DFT results

Within MACE-MPA-0 (machine-learned potential), MgSiB<sub>4</sub> [P6/mmm, no. 191] is found to have a volume per atom of 9 Å^3/atom. LuCuMgAs<sub>2</sub> [P3m1, no. 156] was studied in r2SCAN+D3(BJ), where its calculated band gap equals 0.5 eV. Within rVV10, NbTiPt<sub>2</sub>S<sub>8</sub> [C2/m, no. 12] is found to have a N(E) within ~0.4 eV of E<sub>F</sub> of 0.339 states/eV per atom. TaMoFe<sub>4</sub> [P-3m1, no. 164] (-1.2% biaxial strain in the (0001) plane) was studied in DFT (r2SCAN), where its calculated band gap equals 0.0 eV. Within MACE-MPA-0+D3(BJ) (machine-learned potential), Ca<sub>3</sub>Mg<sub>2</sub>Li<sub>2</sub>P<sub>4</sub> [P-3m1, no. 164] is found to have a G<sub>VRH</sub> of 43.93 GPa, a Hill-averaged Young's modulus of 106.5 GPa, a C<sub>11</sub> of 128.5 GPa, a C<sub>12</sub> of 40.04 GPa, a C<sub>13</sub> of 32.39 GPa and a C<sub>33</sub> of 94.34 GPa. Within DFT (r2SCAN), delafossite LaCuO<sub>2</sub> [R-3m, no. 166] (+3% biaxial strain in the (11-20) plane, other dimensions held) is found to have an E<sub>strain</sub> of 24.86 meV/atom and a half-trace of the in-plane stress tensor (compression negative) of 6.865 GPa. Within hybrid DFT (HSE06), Cs2NaCoC6N6 [Fm-3m] is found to have a calculated band gap of 6.8 eV. When LiCN (Pnma) is measured, the volume is 17.69 Å³/atom (diffraction). Within hybrid DFT (HSE06), LiCN [Pnma, no. 62] is found to have a volume per atom of 18 Å^3/atom. As measured, V2O5 (Pmmn) has a density of 3.357 g/cm³. Within DFT (r2SCAN), V<sub>2</sub>O<sub>5</sub> [Pnma, no. 62] is found to have a lattice parameter a of 9.969 angstrom, a length of lattice vector b of 3.568 angstrom, a cell length c of 10.00 angstrom, a mass density of 3.396 g/cm3 and an average nearest-neighbor distance ⟨d<sub>NN</sub>⟩ of 1.697 angstrom. Within HSE12, PbCd4Se5 [Imm2] (-4.5% uniaxial strain along [001], other dimensions held) is found to have a calculated band gap of 2.2 eV. Ca2Ni2Al [Immm] was studied in DFT (r2SCAN), where its lattice parameter a equals 4.014 angstrom, its length of lattice vector b equals 5.443 angstrom, its cell length c equals 9.018 angstrom, its mass density equals 3.784 g/cm3 and its average nearest-neighbor distance ⟨d<sub>NN</sub>⟩ equals 2.646 angstrom. Nb<sub>2</sub>SN [P6<sub>3</sub>/mmc, no. 194] was studied in PET-OMat-S (machine-learned potential), where its minimum optical phonon frequency ω<sub>min</sub> at the Γ point (imaginary modes negative) equals 77.40 cm^-1. Within DFT (r2SCAN), MnFe<sub>6</sub>Ge [P-6m2, no. 187] (+3.6% uniaxial strain along [11-20], other dimensions held) (remark: doubtful: the cells may differ in a second way, such as a distortion that only some of them made, so their differences needn't come from the stated change) is found to have a N(E) within ~0.2 eV of E<sub>F</sub> of 0.533 states/eV per atom. LiAu2Al [Fm-3m] (on the lattice of ZrAu2Al) was studied in hybrid DFT (HSE06), where its N(E) within ~0.2 eV of E<sub>F</sub> equals 0.242 states/eV per atom and its ⟨v<sub>F</sub>⟩ equals 14.08 10⁵ m/s. Within hybrid DFT (HSE06), Ca5Bi2O2 [P4/mmm] (+2.4% biaxial strain in the (001) plane) is found to have a calculated band gap of 1.6 eV. Within PET-MAD-S 1.6 (machine-learned potential), ordered BaZr<sub>0.5</sub>Ti<sub>0.5</sub>N<sub>2</sub> [P4mm, no. 99] is found to have a G<sub>VRH</sub> of 49.88 GPa, a Hill-averaged Young's modulus of 129.1 GPa, a C<sub>11</sub> of 168.0 GPa, a C<sub>12</sub> of 123.4 GPa, a C<sub>13</sub> of 64.11 GPa and a C<sub>33</sub> of 130.4 GPa. FePt<sub>3</sub> [I4/mmm, no. 139] (+1.5% biaxial strain in the (001) plane) was studied in HSE12s, where its calculated band gap equals 0.0 eV. ordered Zr<sub>0.5</sub>Ti<sub>0.5</sub>B [P2<sub>1</sub>/c, no. 14] was studied in PET-OMat-S (machine-learned potential), where its volume per atom equals 12 Å^3/atom. Zn2OCl2 [Fddd] (+1.5% uniaxial strain along [001], other dimensions held) was studied in hybrid DFT (HSE06) (remark: doubtful), where its hole effective mass (harmonic mean over directions) equals 1.341 m_e. ordered Zr<sub>0.75</sub>Ti<sub>0.25</sub>Se<sub>2</sub> [R-3m, no. 166] (at 1 GPa) was studied in rev-vdW-DF2 (remark: doubtful), where its N(E) within ~0.4 eV of E<sub>F</sub> equals 0.206 states/eV per atom. ordered ZnSe<sub>0.5</sub>Te<sub>0.5</sub> [R3m, no. 160] (R3m order with 12% unlike pairs) was studied in hybrid DFT (HSE06), where its ΔE relative to the R3m ordered structure (25% unlike pairs) equals -0.706 meV/atom. Ne [Fm-3m, no. 225] was studied in rVV10, where its G<sub>VRH</sub> equals 1.71 GPa, its Hill-averaged Young's modulus equals 4.45 GPa, its C<sub>11</sub> equals 4.90 GPa, its C<sub>12</sub> equals 3.10 GPa and its C<sub>44</sub> equals 2.63 GPa. Ca<sub>2</sub>MgPd<sub>4</sub>Al<sub>3</sub> [P-4m2, no. 115] was studied in MACE-MPA-0 (machine-learned potential), where its formation energy from the elements equals -0.8 eV per atom. Cr2Ir [Fd-3m] (+0.5% biaxial strain in the (001) plane) was studied in hybrid DFT (HSE06), where its N(E) within ~0.2 eV of E<sub>F</sub> equals 0.475 states/eV per atom, its E<sub>strain</sub> equals 0.938 meV/atom and its half-trace of the in-plane stress tensor (compression negative) equals 2.518 GPa. PtAg [R-3m, no. 166] (-0.5% biaxial strain in the (0001) plane) was studied in DFT (LDA), where its calculated band gap equals 0.0 eV. Within rev-vdW-DF2, VSn<sub>2</sub>S<sub>4</sub>Se<sub>2</sub> [P-3m1, no. 164] is found to have a net magnetic moment μ of 0.1 μ_B/atom. ordered ZnS<sub>0.5</sub>Se<sub>0.25</sub>Te<sub>0.25</sub> [I-42m, no. 121] was studied in hybrid DFT (HSE06), where its calculated band gap equals 2.4 eV. F [I4/m] was studied in revTPSS, where its calculated E<sub>g</sub>^dir equals 3.493 eV. Within hybrid DFT (HSE06), HfCuIn [P-62m, no. 189] (+1.5% biaxial strain in the (0001) plane) is found to have a calculated band gap of 0.0 eV. Fe6Mn5Ni [Immm] was studied in DFT (PBEsol) (remark: doubtful), where its minimum optical phonon frequency ω<sub>min</sub> at the Γ point (imaginary modes negative) equals 153.3 cm^-1. MgCd<sub>3</sub>Ga<sub>5</sub> [Fmm2, no. 42] was studied in DFT (PBEsol), where its calculated band gap equals 0.0 eV. GaAl<sub>6</sub>BN<sub>8</sub> [P3m1, no. 156] was studied in DFT (PBEsol), where its isotropic aggregate V<sub>S</sub> equals 4.999 km/s and its Debye temperature from elastic constants equals 771.2 K.